crystal, space group, system, theory, remark, average volume per atom [Å³/atom], measured
Cd2Pt, Fm-3m, -, DFT-PBE, -, 22.3, -
HgCdSeTe, Amm2, -, SevenNet-l3i5 (machine-learned potential), doubtful: it relaxed to a cell whose proportions differ from the given one's by over 8%, 29.3, -
SiGe, Imm2, -0.5% biaxial strain parallel to (001), GFN1-xTB (tight binding), -, 24.2, -
NiCo2, P-3m1, -, PET-OMat-S (machine-learned potential), -, 10.8, -
HfSc6MgO12, C2, -0.5% biaxial strain parallel to (001), SevenNet-l3i5 (machine-learned potential), -, 14.2, -
Ge2HfZrO6, P4/mmm, -, DFT-PBEsol, -, 13.5, -
Zn2BaAs2, Pnma, uniaxial [100] strain of +3%, DFT (LDA), -, 22.0, unstrained Zn2BaAs2 (Pnma): volume = 23.19 Å³/atom (diffraction)
Ca3NSb, Pm-3m, -, DFT-PBEsol, -, 22.3, volume = 22.87 Å³/atom (diffraction)